First-principles data

Crystal, Symmetry, Case, Theory, Remark, Result, expt.
FeCo intermetallic, "Pm-3m, No. 221", cell parameters taken from FePd, SCAN, -, average vF 8.257 10⁵ m/s; maximum spin magnetic moment on a single atom 3.162 μB, "unstrained FeCo (ordered CsCl type, Pm-3m): ordered moment = 3.05 μB (for Fe, approximate)"
indium antimonide (InSb), "Pmmn, No. 59", -3% uniaxial strain parallel to [010], rSCAN, doubtful, average vF 11.50 10⁵ m/s, -
Sb, Pm-3m, -, LDA, -, average vF 15.65 10⁵ m/s, -
InGaNSb, "R3m, No. 160", +2.4% (10-10) biaxial strain, PBE+D3(BJ), doubtful, average vF 4.603 10⁵ m/s, -
Mg3Bi intermetallic, "Pm-3m, No. 221", cell parameters taken from Mg3Sb, PBEsol, doubtful, average vF 9.913 10⁵ m/s, -
manganese telluride (MnTe), "P63/mmc, No. 194", -, PBEsol, -, average vF 3.233 10⁵ m/s; maximum spin magnetic moment on a single atom 3.573 μB, "ordered moment = 4.62 μB (for Mn, at 2 K, by neutron diffraction, on a single crystal)"
AuInSe2, P3m1, -, AM05, doubtful, average vF 3.550 10⁵ m/s, -
PdAu intermetallic, "R-3m, No. 166", "uniaxial [1-100] strain of +2.4%, laterally clamped", rev-vdW-DF2, -, average vF 4.813 10⁵ m/s; ΔE vs. the undeformed cell 6.440 meV per atom; longitudinal stress in uniaxial tension (+) or compression (−) 5.006 GPa, -
NiBN2, "P-6m2, No. 187", -, rVV10, doubtful, average vF 3.633 10⁵ m/s, -
Ga-I, -, +1% (100) biaxial strain, LAK, -, average vF 8.443 10⁵ m/s, -
SnPd3 intermetallic, "Pm-3m, No. 221", cell parameters taken from CoPd3, TPSS, -, average vF 2.954 10⁵ m/s, -
CuSnO2, P4mm, -, rVV10, -, average vF 3.730 10⁵ m/s, -
NiSc intermetallic, "Pm-3m, No. 221", +3% (001) biaxial strain, MS2, -, average vF 5.756 10⁵ m/s, -
L12 Pt3Ni, "Pm-3m, No. 221", -, rSCAN, doubtful, average vF 3.279 10⁵ m/s, -
ordered Hf0.5Ti0.5N, "P-6m2, No. 187", -3% (11-20) biaxial strain, PBE, doubtful, average vF 4.478 10⁵ m/s, -
barium hafnium oxide (BaHfO2), "R3m, No. 160", -, PBEsol, -, average vF 1.982 10⁵ m/s, -
Ta2CoAl intermetallic, "Pmmm, No. 47", -, PBE, doubtful, average vF 3.081 10⁵ m/s, -
tungsten phosphide (WP), "Fm-3m, No. 225", pressurized to 2.5 GPa, optB86b-vdW, doubtful, average vF 5.044 10⁵ m/s, -
TaTiCN, P3m1, on the lattice of TaMoCN, optB86b-vdW, doubtful, average vF 3.221 10⁵ m/s, -
ordered In0.5Ga0.5Te, "P4/mmm, No. 123", -, PBEsol+D3(BJ), doubtful, average vF 8.362 10⁵ m/s, -
hafnium nitride (HfN), "P63/mmc, No. 194", +1.2% uniaxial strain parallel to [0001], revPBE, doubtful, average vF 4.946 10⁵ m/s, -
L12 Pd3Au, "Pm-3m, No. 221", -2% (110) biaxial strain, r2SCAN, doubtful, average vF 2.780 10⁵ m/s, -
Heusler MnCo2Sb, Fm-3m, -, r2SCAN, -, average vF 8.236 10⁵ m/s; modulus of rigidity (Hill average) 88.74 GPa; Hill Young's modulus EH 228.9 GPa; C11 263.9 GPa; C12 140.6 GPa; C44 113.3 GPa, -
Ag2CuSn intermetallic, "P3m1, No. 156", pressurized to 2.5 GPa, r²SCAN+rVV10, doubtful, average vF 9.575 10⁵ m/s, -